Formula, Symmetry, System, Functional, Result, measured
ordered Nb0.5Ta0.5Al3, P4/mmm, 16 GPa, DFT-PBEsol, V/N 14 Å3/atom, -
3R-MoSSe, R3m, -, PBE+D3(BJ), computed band gap Eg 0.7 eV, "MoSSe (P3m1): band gap = 1.96 eV (film, 1 layer, 13 K, scanning tunnelling spectroscopy)"
hcp Hf, -, 4.5 GPa, DFT-PBEsol, cell length a 3.115 Å; c-axis length 4.942 Å; ρ 14.28 g/cm³; average nearest-neighbour interatomic distance 3.056 Å; minimum first-shell coordination distance d_min of Hf 3.056 Å; longest Hf–neighbour distance in the first coordination sphere 3.115 Å, "Hf (HCP, P63/mmc) at ambient pressure: a = 3.188, c = 5.042 Å; Hf (α, hexagonal, P63/mmc) at ambient pressure: density = 13.31 g/cm³ (293 K)"
In4PO4I, C2/m, uniaxial [100] strain of +1%, DFT-PBEsol, V/N 19 Å3/atom, -